Calculated properties

r²SCAN predicts that Mn3P2O10 (space group P2_1/c) has a largest spin moment on one atom of 3.830 μB.

GGA-PBE gives chromium ruthenium nickel boride (Cr6Ru4Ni2B) (space group Fd-3m) a largest spin moment on one atom of 0.000 μB.

r²SCAN gives barium vanadium oxide (BaV6O16) (space group Amm2) a largest spin moment on one atom of 0.000 μB.

r²SCAN gives strontium chromium bismuth oxide (Sr5Cr2BiO10) (space group I4/mmm) a largest spin moment on one atom of 2.340 μB.

r²SCAN predicts that Sr2AlMnO5F (space group Pmmm) (remark: not the ground state) has a largest spin moment on one atom of 2.732 μB.

B3LYP gives RbNiCl3 (space group P63/mmc) a largest spin moment on one atom of 1.635 μB. In experiments on it, the ordered moment is 1.3 μB (for Ni, neutron diffraction).

PBE+U predicts that wolframite-type NiWO4 has a largest spin moment on one atom of 1.800 μB. When it is measured, the ordered moment is 2.25 μB (for Ni, by neutron diffraction, on a single crystal).

GGA-PBEsol predicts that HgMnTe2 (space group R3m) (remark: not the ground state) has a largest spin moment on one atom of 4.298 μB.

r²SCAN predicts that Ni7PbO12 (space group R-3) has a largest spin moment on one atom of 1.540 μB.

PBE+U predicts that strontium vanadium oxide (Sr2V3O9) (space group Cc) has a largest spin moment on one atom of 1.030 μB.

HSE predicts that cobalt platinum fluoride (CoPtF4) (space group Cmmm) (remark: doubtful: the run may have ended in a false, metastable or unconverged electronic or spin state) has a largest spin moment on one atom of 2.761 μB.

GGA-PBEsol predicts that EuPb3 intermetallic (space group P4/mmm) has a largest spin moment on one atom of 6.806 μB.

GGA-PBEsol predicts that Cs4MnAs2Cl12 (space group R-3m) (+1.5% uniaxial strain along [1-100], other dimensions held) has a largest spin moment on one atom of 4.209 μB, an energy relative to the unstrained cell of 0.577 meV/atom and a uniaxial stress, positive in tension of 0.406 GPa.

PBE+U gives GdTi4Cu8 intermetallic (space group I4/mmm) a largest spin moment on one atom of 7.000 μB.

PBE+U predicts that gadolinium palladium gallium silicide (Gd4Pd4Ga2Si) (space group C2/c) has a largest spin moment on one atom of 6.980 μB.

r²SCAN predicts that Cu2CrGeO5 (space group P4/nmm) has a largest spin moment on one atom of 2.810 μB.

GGA-PBEsol gives cesium manganese fluoride (Cs2MnF6) (space group Fm-3m) a largest spin moment on one atom of 2.690 μB.

GGA-PBEsol predicts that spinel CdCr2O4 (space group Fd-3m) (spins alternating (001) planes) has a largest spin moment on one atom of 2.740 μB and an energy relative to the ferromagnetic start of -12.94 meV per Cr atom.

DFT-LDA predicts that a sheet of CuF2 has a largest spin moment on one atom of 0.676 μB.

r²SCAN predicts that Li4Co3OF8 (space group Cm) (+2% biaxial strain in the (100) plane, other dimensions held) has a largest spin moment on one atom of 2.629 μB, an energy relative to the unstrained cell of 5.041 meV/atom and a mean in-plane stress, positive in tension of 4.131 GPa.

HSE gives zinc copper oxide (ZnCuO2) (space group P4/mmm) (on the lattice of ZnCdO2) a largest spin moment on one atom of 0.795 μB.

SCAN predicts that Cs6CoZnCl10 (space group I-42m) has a largest spin moment on one atom of 2.470 μB.

PBE+U gives manganese nickel platinum oxide (MnNiPt2O6) (space group Pbam) a largest spin moment on one atom of 3.680 μB.

PBE+U gives potassium titanium vanadium oxide (K2Ti6V2O17) (space group C2/m) a largest spin moment on one atom of 1.020 μB.

GGA-PBE gives vanadium nickel tin antimonide (V10NiSnSb4) (space group I422) a largest spin moment on one atom of 0.000 μB.

PBE+U gives GdNiGe (space group Pnma) a largest spin moment on one atom of 6.910 μB.

PBE+U gives bismuth indium manganese oxide (BiInMn2O6) (space group R3) a largest spin moment on one atom of 4.430 μB.

r²SCAN predicts that In6CrSn2O9 (space group Fm-3m) has a largest spin moment on one atom of 3.890 μB.

LAK predicts that scandium bismuth iron oxide (ScBi2FeO6) (space group R3) (+0.75% biaxial strain in the (0001) plane) (remark: not the ground state) has a largest spin moment on one atom of 4.129 μB.

revPBE predicts that BaFe2HfO6 (space group P4/mmm) (remark: doubtful) has a largest spin moment on one atom of 2.484 μB.

GGA-PBE gives iron bismuth phosphide (FeBiP) (space group P2_1/c) a largest spin moment on one atom of 0.000 μB.

PBE+U gives cobalt nickel tin oxide (CoNiSnO4) (space group Imma) a largest spin moment on one atom of 2.700 μB.